First-principles data

We ran PBE+D3(BJ) on rock-salt SrS in Fm-3m and found that its atomic volume is 27.2 Å³ per atom. When it is measured, the volume is 27.14 Å³/atom (diffraction). We ran PBE+D3(BJ) on TaReS4 in Pm and found that its atomic volume is 17.6 Å³ per atom. When Cd2Hg3Se2Te3 in Cm is calculated with MACE-MPA-0 (machine-learned potential), the atomic volume is 34.3 Å³ per atom. When ordered LiBr0.25Cl0.75 in Pm-3m is calculated with PET-MAD-S 1.6 (machine-learned potential), the atomic volume is 17.7 Å³ per atom. We ran MACE-MPA-0 (machine-learned potential) on Ge2Li2O6Zn in P2 and found that its atomic volume is 14.6 Å³ per atom. We ran PBEsol on rock-salt KCl in Fm-3m and found that its atomic volume is 30.4 Å³ per atom. Measurements on it find a volume of 31.08 Å³/atom (298 K, diffraction). When ordered InSe0.75S0.25 in Pm is calculated with r2SCAN+D3(BJ), the atomic volume is 28.8 Å³ per atom. When BiSb3SSe5 in Cm is calculated with PBE+D3(BJ), the atomic volume is 26.3 Å³ per atom. When InC in P63/mmc is calculated with PBEsol, the atomic volume is 15.9 Å³ per atom. We ran PBEsol on Zn2STe in R3m and found that its atomic volume is 23.5 Å³ per atom. When CdCuGe in Ima2 is calculated with PET-MAD-S 1.6 (machine-learned potential), the atomic volume is 16.8 Å³ per atom. When PtPdNi2Si2Ge2 in Pm is calculated with PET-OMat-S (machine-learned potential), the atomic volume is 14.5 Å³ per atom. We ran PET-OMat-S (machine-learned potential) on BS3Tl in P21/c and found that its atomic volume is 23.2 Å³ per atom. When it is measured, the volume is 21.44 Å³/atom (diffraction). When B2 cesium auride is calculated with PET-MAD-S 1.6 (machine-learned potential), the atomic volume is 38.5 Å³ per atom. As measured, it has a volume of 38.60 Å³/atom (293 K, diffraction). When Cl3FNa4 in Pm-3m is calculated with PBE, the atomic volume is 21.0 Å³ per atom. When As2Ga5N2P in Cm is calculated with optB88-vdW, the atomic volume is 17.9 Å³ per atom. When ordered In0.375Ga0.25Al0.375N in Cm is calculated with PET-OMat-S (machine-learned potential), the atomic volume is 12.8 Å³ per atom. We ran SevenNet-l3i5+D3(BJ) (machine-learned potential) on In3AlSb4 in Cm and found that its atomic volume is 33.5 Å³ per atom. When AgH4NaPd in I-4m2 is calculated with SevenNet-0 (machine-learned potential), the atomic volume is 11.3 Å³ per atom. When AlBN2 in Amm2 is calculated with r2SCAN+rVV10, the atomic volume is 10.5 Å³ per atom. When Ni2Cu5 in C2/m is calculated with MEAM (force field), the atomic volume is 11.5 Å³ per atom. When Ge3Si3N8 in R-3m is calculated with PET-OMat-S (machine-learned potential), the atomic volume is 9.3 Å³ per atom. When CsBiRe2O8 in P-3m1 is calculated with r2SCAN, the atomic volume is 21.9 Å³ per atom. When cubic diamond (carbon) is calculated with rVV10, the atomic volume is 5.8 Å³ per atom. When it is measured, the volume is 5.67 Å³/atom (diffraction). We ran PBEsol on Ge2Mg3N3P3Si in P31m and found that its atomic volume is 16.4 Å³ per atom. We ran MACE-MPA-0 (machine-learned potential) on ordered Mg0.5Zn0.5O in Pmn21 and found that its atomic volume is 12.8 Å³ per atom. We ran PBE on Zn3CdS2Se2 in Pm and found that its atomic volume is 23.3 Å³ per atom. We ran PBE+D3(BJ) on S5TaV in Pmm2 and found that its atomic volume is 23.9 Å³ per atom. When tetragonal hafnium oxide is calculated with PBEsol, the atomic volume is 10.9 Å³ per atom. When HfO2 (P21/c) is measured, the volume is 11.53 Å³/atom (diffraction). We ran PBEsol on Fe3Ge2Rh3Si in P-6 and found that its atomic volume is 13.6 Å³ per atom. We ran PBE+D3(BJ) on 3C-gallium phosphide and found that its atomic volume is 20.7 Å³ per atom. In the lab, GaP (F-43m) shows a volume of 20.24 Å³/atom (diffraction). We ran MACE-MPA-0 (machine-learned potential) on ordered Zr6CoAl0.5In0.5Sb in P-6 and found that its atomic volume is 21.0 Å³ per atom.